crystal, space group, case, lab value, theory, result
Pt4Ni2Ge2Si, #38, -2% equibiaxial strain in (001), -, DFT (PBEsol), DOS within ~0.2 eV of EF 0.232 states/eV per atom; ΔE vs. the undeformed cell 9.180 meV per atom; mean in-plane stress σ∥ (positive = tensile) -5.167 GPa
Pb5C3Ge2, #156, external pressure of 3 GPa, -, rev-vdW-DF2, DOS within ~0.2 eV of EF 0.289 states/eV per atom
Pb2NbZrO6, P4/mmm, "+2% biaxial strain in the (001) plane, other dimensions held", -, DFT (PBE), DOS within ~0.2 eV of EF 0.388 states/eV per atom; ΔE vs. the undeformed cell 12.95 meV per atom; mean in-plane stress σ∥ (positive = tensile) 6.781 GPa
RuNi2Si6, #164, -, -, DFT (r2SCAN), DOS within ~0.2 eV of EF 0.251 states/eV per atom
rocksalt hafnium(III) nitride, -, -, "shear modulus = 141 GPa (isotropic average), Young's modulus = 420 GPa (ceramic, 298 K, stoichiometric, porosity unknown), C11 = 679 GPa (295 K, neutron scattering), C12 = 119 GPa (295 K, neutron scattering)", BLYP, DOS within ~0.2 eV of EF 0.326 states/eV per atom; Fermi-surface average of vF 10.32 10⁵ m/s; isotropic shear modulus μ (Hill approximation) 139.3 GPa; Young's modulus (Voigt–Reuss–Hill average) 352.1 GPa; single-crystal elastic constant C11 515.9 GPa; single-crystal elastic constant C12 115.2 GPa
ErHgSn, #216, -, -, WC, DOS within ~0.2 eV of EF 6.114 states/eV per atom; Fermi-surface average of vF 0.299 10⁵ m/s; DOS spin polarization near EF -96.53 %; maximum site-projected spin moment 2.300 μB
LiRh, #187, -1% equibiaxial strain in (0001), -, DFT (LDA), DOS within ~0.2 eV of EF 0.694 states/eV per atom; Fermi-surface average of vF 4.680 10⁵ m/s; ΔE vs. the undeformed cell 3.631 meV per atom; mean in-plane stress σ∥ (positive = tensile) -4.849 GPa
InAlPSb, #160, at the lattice parameters of InAlAsSb, -, revPBE+D3(BJ), DOS within ~0.2 eV of EF 0.437 states/eV per atom
Au3Sn, #225, at the lattice parameters of Au3Pb, -, TPSS, DOS within ~0.2 eV of EF 0.198 states/eV per atom; Fermi-surface average of vF 11.65 10⁵ m/s
TaNbC2, #166, -, -, DFT (LDA), DOS within ~0.2 eV of EF 0.338 states/eV per atom; Fermi-surface average of vF 7.449 10⁵ m/s
Ni2AgCuAl2, #38, -, -, AM05, DOS within ~0.2 eV of EF 0.374 states/eV per atom
Fe2Pt3Ni3, #115, -, -, DFT (r2SCAN), DOS within ~0.2 eV of EF 0.600 states/eV per atom; DOS spin polarization near EF -48.69 %; maximum site-projected spin moment 3.403 μB